{"formula": "BiSb", "sg": "P2/m", "xc": "DFT-PBEsol", "lattice constant a [Å]": 4.574, "lattice constant b [Å]": 13.30, "lattice constant c [Å]": 6.417, "density [g/cm³]": 8.457, "mean distance to the nearest neighbour [Å]": 2.972, "β of the conventional cell [°]": 93.53, "expt.": "BiSb (R-3m): density = 8.392 g/cm³ (284.15 K, specific gravity of Bi-Sb alloy)"}
{"formula": "HfSnSSe3", "sg": "P3m1", "case": "pressure: 1.5 GPa", "xc": "PBE+D3(BJ)", "lattice constant a [Å]": 3.709, "lattice constant c [Å]": 11.68, "density [g/cm³]": 6.759, "mean distance to the nearest neighbour [Å]": 2.642, "shortest distance from Se to its first shell of neighbours [Å]": 2.659, "longest distance from Se to its first shell of neighbours [Å]": 2.684}
{"formula": "CoZnO2", "sg": "P3m1", "case": "-1.2% equibiaxial strain in (0001)", "xc": "DFT-PBEsol", "lattice constant a [Å]": 3.148, "lattice constant c [Å]": 15.87, "density [g/cm³]": 5.714, "mean distance to the nearest neighbour [Å]": 1.941, "shortest distance from Co to its first shell of neighbours [Å]": 1.915, "longest distance from Co to its first shell of neighbours [Å]": 1.958}
{"formula": "TiWAl6", "sg": "P4/mmm", "xc": "DFT-r2SCAN", "lattice constant a [Å]": 3.798, "lattice constant c [Å]": 8.393, "density [g/cm³]": 5.398, "mean distance to the nearest neighbour [Å]": 2.686}
{"formula": "K2BiAsSnS6", "sg": "P3", "case": "+2% equibiaxial strain in (0001)", "xc": "DFT-r2SCAN", "lattice constant a [Å]": 6.966, "lattice constant c [Å]": 7.322, "density [g/cm³]": 3.633, "mean distance to the nearest neighbour [Å]": 2.582, "shortest distance from As to its first shell of neighbours [Å]": 2.303, "longest distance from As to its first shell of neighbours [Å]": 2.303}
{"formula": "SrCo6B4", "sg": "P6/mmm", "xc": "DFT-PBE", "lattice constant a [Å]": 5.386, "lattice constant c [Å]": 5.114}
{"formula": "Ni4SnAs10", "sg": "R3m", "xc": "DFT-PBE", "lattice constant a [Å]": 7.510, "lattice constant c [Å]": 18.88}
{"formula": "La2ScAlO6", "sg": "P4/mmm", "xc": "DFT-r2SCAN", "lattice constant a [Å]": 3.950, "lattice constant c [Å]": 7.762, "density [g/cm³]": 6.113, "mean distance to the nearest neighbour [Å]": 2.075, "shortest distance from La to its first shell of neighbours [Å]": 2.721, "longest distance from La to its first shell of neighbours [Å]": 2.817}
{"formula": "Se", "sg": "P3_121", "case": "-0.75% equibiaxial strain in (0001)", "xc": "PBE+D3(BJ)", "lattice constant a [Å]": 4.013, "lattice constant c [Å]": 5.154, "density [g/cm³]": 5.472, "mean distance to the nearest neighbour [Å]": 2.449, "shortest distance from Se to its first shell of neighbours [Å]": 2.449, "longest distance from Se to its first shell of neighbours [Å]": 2.449, "expt.": "unstrained Se (P3121): a = 4.364 Å (300 K); unstrained Se (hexagonal chains, P3121): density = 4.81 g/cm³ (298 K)"}
{"formula": "ordered Hf0.375Zr0.625N", "sg": "P-6m2", "case": "uniaxially strained by -0.75% along [0001]", "xc": "DFT-r2SCAN", "lattice constant a [Å]": 3.171, "lattice constant c [Å]": 21.68, "density [g/cm³]": 9.707, "mean distance to the nearest neighbour [Å]": 2.271, "shortest distance from Hf to its first shell of neighbours [Å]": 2.259, "longest distance from Hf to its first shell of neighbours [Å]": 2.262}
{"formula": "Zr6Fe7Zn16", "sg": "Fm-3m", "xc": "DFT-PBE", "lattice constant a [Å]": 12.13}
{"formula": "YV8Sb5", "sg": "Pmmn", "xc": "DFT-PBE", "lattice constant a [Å]": 3.617, "lattice constant b [Å]": 11.79, "lattice constant c [Å]": 12.28}
{"formula": "ScZnAlO4", "sg": "R3m", "case": "-3.6% biaxial strain in the (0001) plane", "xc": "DFT-PBEsol", "lattice constant a [Å]": 3.098, "lattice constant c [Å]": 25.99, "density [g/cm³]": 4.641, "mean distance to the nearest neighbour [Å]": 1.907, "shortest distance from Zn to its first shell of neighbours [Å]": 1.936, "longest distance from Zn to its first shell of neighbours [Å]": 1.946}
{"formula": "Sr3HfTiO7", "sg": "I4mm", "case": "uniaxially strained by +1.5% along [001]", "xc": "DFT-PBEsol", "lattice constant a [Å]": 3.994, "lattice constant c [Å]": 20.75, "density [g/cm³]": 6.033, "mean distance to the nearest neighbour [Å]": 2.135, "shortest distance from O to its first shell of neighbours [Å]": 1.933, "longest distance from O to its first shell of neighbours [Å]": 2.113}
{"formula": "CdZnSSe", "sg": "Pmc2_1", "case": "uniaxially strained by -1.2% along [010]", "xc": "DFT-PBEsol", "lattice constant a [Å]": 4.015, "lattice constant b [Å]": 6.959, "lattice constant c [Å]": 6.688, "density [g/cm³]": 5.134, "mean distance to the nearest neighbour [Å]": 2.415, "shortest distance from Cd to its first shell of neighbours [Å]": 2.522}
{"formula": "CuBiH4", "sg": "Cmmm", "case": "at 1 GPa", "xc": "PBE+D3(BJ)", "lattice constant a [Å]": 6.189, "lattice constant b [Å]": 6.827, "lattice constant c [Å]": 3.056, "density [g/cm³]": 7.114, "mean distance to the nearest neighbour [Å]": 1.765, "shortest distance from H to its first shell of neighbours [Å]": 1.615}
{"formula": "ZrSnSe4", "sg": "P-3m1", "xc": "r²SCAN+D3(BJ)", "lattice constant a [Å]": 3.806, "lattice constant c [Å]": 12.39, "density [g/cm³]": 5.619, "mean distance to the nearest neighbour [Å]": 2.700, "shortest distance from Se to its first shell of neighbours [Å]": 2.694, "longest distance from Se to its first shell of neighbours [Å]": 2.706}
{"formula": "Dy2FeCo2Ga9", "sg": "Cmcm", "xc": "DFT-PBE", "lattice constant a [Å]": 12.68, "lattice constant b [Å]": 7.435, "lattice constant c [Å]": 9.474}
{"formula": "Ni4AlSi", "sg": "P-6m2", "xc": "DFT-PBE", "lattice constant a [Å]": 3.976, "lattice constant c [Å]": 4.975, "density [g/cm³]": 7.066, "mean distance to the nearest neighbour [Å]": 2.350}
{"formula": "CoFe3", "sg": "P4/mmm", "case": "+1.5% equibiaxial strain in (001)", "xc": "DFT-PBEsol", "lattice constant a [Å]": 2.838, "lattice constant c [Å]": 5.533, "density [g/cm³]": 8.437, "mean distance to the nearest neighbour [Å]": 2.436, "shortest distance from Co to its first shell of neighbours [Å]": 2.434, "longest distance from Co to its first shell of neighbours [Å]": 2.434}
{"formula": "beta-LiAl", "xc": "DFT-PBE", "lattice constant a [Å]": 6.355, "density [g/cm³]": 1.756, "mean distance to the nearest neighbour [Å]": 2.752, "shortest distance from Li to its first shell of neighbours [Å]": 2.752, "longest distance from Li to its first shell of neighbours [Å]": 2.752, "expt.": "a = 6.376 Å, density = 1.725 g/cm³ (δ, cubic)"}
{"formula": "Hf4NiGa5", "sg": "P4/m", "xc": "DFT-PBE", "lattice constant a [Å]": 6.592, "lattice constant c [Å]": 4.002}
{"formula": "HfSeTe", "sg": "C2/m", "case": "-1.5% uniaxial strain along [010]", "xc": "PBE+D3(BJ)", "lattice constant a [Å]": 14.31, "lattice constant b [Å]": 3.749, "lattice constant c [Å]": 6.606, "density [g/cm³]": 8.036, "mean distance to the nearest neighbour [Å]": 2.727, "shortest distance from Te to its first shell of neighbours [Å]": 2.880}
{"formula": "TiGaAl", "sg": "I4_1md", "xc": "DFT-PBEsol", "lattice constant a [Å]": 3.897, "lattice constant c [Å]": 24.12, "density [g/cm³]": 5.244, "mean distance to the nearest neighbour [Å]": 2.674, "shortest distance from Ti to its first shell of neighbours [Å]": 2.675, "longest distance from Ti to its first shell of neighbours [Å]": 3.020}
{"formula": "Nb2O5", "sg": "Pmmn", "case": "+0.75% biaxial strain in the (010) plane", "xc": "DFT-r2SCAN", "lattice constant a [Å]": 3.850, "lattice constant b [Å]": 12.85, "lattice constant c [Å]": 3.999, "density [g/cm³]": 4.462, "mean distance to the nearest neighbour [Å]": 1.858, "shortest distance from O to its first shell of neighbours [Å]": 1.775, "expt.": "unstrained Nb2O5 (monoclinic): density = 4.6 g/cm³"}
{"formula": "NiPdGeSi", "sg": "Pm", "case": "+1% equibiaxial strain in (100)", "xc": "DFT-PBEsol", "lattice constant a [Å]": 5.400, "lattice constant b [Å]": 3.487, "lattice constant c [Å]": 5.975, "density [g/cm³]": 7.848, "mean distance to the nearest neighbour [Å]": 2.378, "shortest distance from Ni to its first shell of neighbours [Å]": 2.391}
{"formula": "LiMn5O7F", "sg": "R3m", "xc": "PBE+U", "lattice constant a [Å]": 6.164, "lattice constant c [Å]": 14.72}
{"formula": "BaFe2P2", "sg": "I4/mmm", "case": "at 2.5 GPa", "xc": "DFT-PBEsol", "lattice constant a [Å]": 3.769, "lattice constant c [Å]": 11.96, "density [g/cm³]": 6.080, "mean distance to the nearest neighbour [Å]": 2.398, "shortest distance from Ba to its first shell of neighbours [Å]": 3.268, "longest distance from Ba to its first shell of neighbours [Å]": 4.088, "expt.": "BaFe2P2 (I4/mmm) at ambient pressure: a = 3.84, c = 12.442 Å (diffraction)"}
{"formula": "ThNi2H2", "sg": "P6/mmm", "xc": "DFT-r2SCAN", "lattice constant a [Å]": 4.319, "lattice constant c [Å]": 3.499, "density [g/cm³]": 10.33, "mean distance to the nearest neighbour [Å]": 1.898, "expt.": "a = 3.87, c = 3.951 Å (diffraction)"}
{"formula": "CaMnBi2", "sg": "P4/nmm", "xc": "DFT-PBEsol", "remark": "not the ground state", "lattice constant a [Å]": 4.508, "lattice constant c [Å]": 10.16, "density [g/cm³]": 8.251, "mean distance to the nearest neighbour [Å]": 3.013, "expt.": "a = 4.498, c = 11.069 Å (295 K, neutron powder diffraction)"}
{"formula": "CsRbClI", "sg": "P4mm", "case": "-1.2% equibiaxial strain in (001)", "xc": "DFT-PBEsol", "lattice constant a [Å]": 4.931, "lattice constant c [Å]": 7.588, "density [g/cm³]": 3.427, "mean distance to the nearest neighbour [Å]": 3.355, "shortest distance from Rb to its first shell of neighbours [Å]": 3.208, "longest distance from Rb to its first shell of neighbours [Å]": 3.508}
{"formula": "α-NaN3", "xc": "DFT-PBEsol", "lattice constant a [Å]": 6.242, "lattice constant b [Å]": 3.655, "lattice constant c [Å]": 5.354, "density [g/cm³]": 1.869, "mean distance to the nearest neighbour [Å]": 1.506, "β of the conventional cell [°]": 108.9, "expt.": "a = 6.211, b = 3.658, c = 5.323 Å (on the paper's own axes); NaN3 (hexagonal, R-3m): density = 1.846 g/cm³ (293 K)"}